Computed values

MgZn2O3 [Imm2], +5.4% shear strain between [001] and [100] by rigid-ion Morse (force field) → strain energy Es 6.959 meV per atom, shearing stress 3.511 GPa
Mg3ZnO4 [P-6m2] by PBE+D4 → cell volume per atom 11.3 A^3/atom
IrMoO4 [Cmmm], external pressure of 10 GPa by DFT-LDA (remark: not the ground state) → DOS at the Fermi level 0.549 states/eV per atom, near-EF spin polarization 22.22 %, largest single-site spin moment (m_max) 0.191 Bohr magnetons
B27 FeB, ferromagnetic order by GGA-PBE → density of states within about 0.2 eV of the Fermi energy 0.799 states/eV per atom, near-EF spin polarization -72.13 %, largest single-site spin moment (m_max) 1.233 Bohr magnetons; vs experiment: FeB (Pnma): ordered moment = 1.1 μB (for Fe, 4 K, magnetisation)
CsH2AsO4 [P21] by GGA-PBE → As-site bond length averaged over the 4 nearest neighbours 1.730 Å
GaNbO4 [C2/m] by DFT-LDA → electron effective mass 1.57 m_0
LiOsO3 [R-3c], biaxially strained by -1.5% in the (10-10) plane by PET-MAD-S 1.6 (machine-learned potential) → strain energy Es 3.481 meV per atom, mean in-plane normal stress in the tension-positive convention -3.861 GPa
Ca2NI [R-3m] by GGA-PBEsol → computed minimum direct band gap 2.335 eV
PtPdSi2 [Pmc21], sheared by +4.5% between the [010] and [100] axes by PBEsol+SOC → computed band-gap energy 0.00 eV
InAlSb2 [P-4m2], +1% uniaxial strain along [100] by mBJ (remark: doubtful) → electron effective mass 0.08 m_0
GeBi2Te4, sheet, -0.8% in-plane biaxial strain by GGA-PBEsol (remark: doubtful) → electron affinity 4.67 eV
Ni6GaAl [P4/mmm], (001) in-plane biaxial strain of +2%, no out-of-plane cell relaxation by GGA-PBEsol → mean distance to the closest neighbouring atom 2.516 Å, shortest Al–neighbor distance in the first coordination shell 2.515 Å, maximum distance from Al to its first-shell neighbors 2.541 Å
zincblende AlP, ε_[110] = -1.6%, uniaxial by r²SCAN → wavenumber of the lowest-lying optical phonon at the Brillouin zone centre (negative if imaginary) 440.4 1/cm, mean high-frequency relative permittivity 7.324, directionally averaged long-wavelength refractive index 2.706; vs experiment: unstrained AlP (F-43m): electronic permittivity = 7.5 (300 K); unstrained AlP (zincblende, F-43m): refractive index = 3 (298 K)
HfSiSe4 [P-4m2] by PW91 → density of states within about 0.2 eV of the Fermi energy 0.173 states/eV per atom
high quartz (SiO2), (11-20) in-plane biaxial strain of +2%, no out-of-plane cell relaxation by PBE+D3(BJ) → electron effective mass 0.52 m_0; vs experiment: SiO2 (amorphous): electron mass = 0.5 m_e (film, tunnelling effective mass, thermally grown thin oxide, Fowler-Nordheim tunnelling)
InGa3Al2N6 [R3], biaxially strained by -3% in the (0001) plane by GGA-PBEsol → computed band-gap energy 2.14 eV